DFT results

| crystal | space group | system | theory | remark | result | expt. |
|---|---|---|---|---|---|---|
| HfSiSe | #129 | +2% equibiaxial strain in (100), other strain components zero | r2SCAN | - | energy difference ΔE with respect to the unstrained lattice 10.07 meV per atom; half-trace of the in-plane stress tensor (compression negative) 4.315 GPa | - |
| Pt₃Ni₃Zn₂ | #47 | - | r2SCAN | - | N(E) within ~0.2 eV of EF 0.590 states/eV per atom; DOS spin polarization near EF -46.66 %; Hill-averaged shear modulus GH 75.29 GPa; modulus of elasticity (Hill average) 201.3 GPa; maximum local spin moment 0.779 μ_B; Poisson's ratio (Hill) 0.337 | - |
| Pt7Ni5 | Pmm2 | +1% biaxial strain in the (010) plane | HSE12 | - | N(E) within ~0.4 eV of EF 0.306 states/eV per atom; DOS spin polarization near EF -8.72 %; maximum local spin moment 1.439 μ_B | - |
| MoFeGa | #44 | FM configuration | HSE06 | doubtful: it relaxed to a cell whose proportions differ from the given one's by over 8% | calculated energy band gap 0.0 eV | - |
| C10H18Br2N4Te2Sn | P-1 | - | r²SCAN+D3(BJ) | - | average volume per atom 12 A^3/atom | - |
| Fe2GaC | P-6m2 | - | PBEsol+DMFT | - | maximum long-time d-shell magnetic moment in the paramagnetic phase 0.711 μ_B; maximum equal-time d-shell moment 1.835 μ_B; quasiparticle mass renormalisation 2.025 | - |
| VMoB2 | P-1 | - | r2SCAN | - | D_calc 7.207 g/cm³; ⟨dNN⟩ 2.038 Å | - |
| Ag2GeSSe2 | Cmc21 | +1.2% biaxial strain in the (001) plane | PET-OMAD-S (machine-learned potential) | - | average volume per atom 24 A^3/atom | - |
| Sc₃Ir₂Cd₃ | #189 | - | PBEsol | - | softest optical mode frequency at q = 0 (negative if unstable) 70.67 cm⁻¹ | - |
| RbVBr3 | P63/mmc | +1.5% uniaxial strain along [1-100] | PBEsol | - | calculated energy band gap 0.2 eV | - |
| NbRh₂Co | #123 | - | PBEsol | - | average volume per atom 13 A^3/atom | - |
| SrBa2As2 | P-3m1 | - | PBEsol | - | ΔEf -1.1 eV atom⁻¹ | - |
| C5H3Cl2HgI2As | C2/c | - | MACE-MPA-0+D3(BJ) (machine-learned potential) | - | ΔEf -0.1 eV atom⁻¹ | - |
| FePt₂Pd | #47 | - | PBEsol | - | ΔEf -0.2 eV atom⁻¹ | - |
| BiNbO₄ | #36 | ε = +2% along [010], all other strain components zero | HSE06 | - | calculated energy band gap 3.6 eV | BiNbO4 (Pnna): optical gap = 3.08 eV (at an unstated temperature, by diffuse reflectance, on a polycrystal) |
| Sn₆H₁₆O₄P₂ | #2 | - | optB88-vdW | - | hole eff. mass (directional harmonic avg.) 1.429 m₀ | - |